DFT results

Within a Pourbaix diagram (r²SCAN+U, with tabulated energies of ions and oxides), Sr2MnWO6 in P2_1/c (pH: 7, window: pH) is found to have a driving force to decompose in water at pH 7 and 0.4 V of 0.20 eV per atom, a share of its atoms other than O and H that dissolve or leave as gas at pH 7 and 0.4 V of 100 % and a volume of the solids with oxygen that it turns into at pH 7 and 0.4 V, over its own of 0.0.